Computed values

| crystal | space group | system | method | volume per atom [Å3/atom] | experimental value |
|---|---|---|---|---|---|
| Se2 Te1 | R-3m | +1% (0001) biaxial strain | rev-vdW-DF2 | 28.4 | - |
| PdPtS4Cl4 | P-1 | - | r2SCAN+D3(BJ) | 20.7 | - |
| Cs1 F6 Ge1 Li1 | P312 | +1.5% (0001) biaxial strain | r²SCAN | 17.0 | - |
| Pd3 Si1 | Pm-3m | - | SCAN | 14.0 | - |
| Al2 Co3 Mn1 | P4/mmm | - | r²SCAN | 11.5 | - |
| Bi1 O4 P1 | Cmcm | - | SevenNet-l3i5 (machine-learned potential) | 13.8 | Bi1 O4 P1 (P21/m): volume 13.44 Å³/atom (diffraction) |
| Hf1 Mg1 Pd2 | Fm-3m | +2% (111) biaxial strain | LAK | 18.1 | - |
| Au7 Zn1 | Fm-3m | - | PET-OMAD-S (machine-learned potential) | 16.6 | - |
| Ga1 Pd2 Si1 | P4/mmm | - | r²SCAN | 14.3 | - |
| ordered CoPSe0.25S0.75 | R3 | - | PET-OMat-S+D3(BJ) (machine-learned potential) | 13.1 | - |
| Cu2ZnSiS4 | Pc | - | PBEsol | 17.5 | Cu2ZnSiS4 (Pmn21): volume 18.26 Å³/atom (296 K, diffraction) |
| ordered Sn0.5Ge0.25Si0.25 | C2/m | - | GFN1-xTB (tight binding) | 27.2 | - |
| Na1 O1 Rb1 | F-43m | - | r²SCAN | 20.5 | - |
| Bi2 O6 Sr1 | P-31m | - | r²SCAN | 16.0 | volume 15.77 Å³/atom (diffraction) |
| Nb4W | R-3m | - | optB88-vdW | 17.6 | - |
| CdZnHg2STe3 | Amm2 | -2.4% biaxial strain in the (001) plane | PBEsol | 29.7 | - |
| Cu1 Mg4 Pt1 | I422 | - | r2SCAN+D3(BJ)-ATM+SOC | 17.8 | - |
| TaSnSe2 | P-6m2 | -1.5% uniaxial strain along [1-100] | rev-vdW-DF2 | 23.9 | - |
| Zn5NiO6 | C2/m | - | HSE06 | 9.7 | - |
| Ca4 Ir1 La4 Ru1 | I4/mmm | +1% (001) biaxial strain | r²SCAN | 37.0 | - |
| Ba1 Mg5 P4 | P-3m1 | - | LDA | 21.2 | - |
| Zr6MoW3 | Amm2 | - | PET-MAD-S 1.6 (machine-learned potential) | 19.9 | - |
| Al2 O4 Sr1 | Pnma | - | PBEsol | 10.1 | Al2 O4 Sr1 (P21): volume 13.71 Å³/atom (diffraction) |
| Ge1 P2 | Pa-3 | - | rev-vdW-DF2 | 18.5 | - |
| ordered Si0.4375Ge0.5625 | P3m1 | +2.4% uniaxial deformation along [0001] | r²SCAN | 21.9 | - |
| Pb3 S1 Sn1 Te3 | R3m | -2% uniaxial deformation along [0001] | PBEsol | 30.6 | - |
| Au1 Cu1 Ga1 Mg1 | F-43m | - | revTPSS | 15.2 | - |
| MgCu2GeTe4 | I-42m | at 8 GPa | r²SCAN | 25.2 | - |
| Al1 Au6 Pd1 | I4/mmm | - | EAM (force field) | 16.7 | - |
| GeO2 | Ama2 | - | PBEsol | 16.3 | GeO2 (P42/mnm): volume 9.26 Å³/atom (diffraction) |
| Al2 As2 In1 N1 | P3m1 | - | PBEsol | 20.1 | - |
| Ag2 Cl6 K1 Y1 | R-3 | - | HSE06 | 30.9 | - |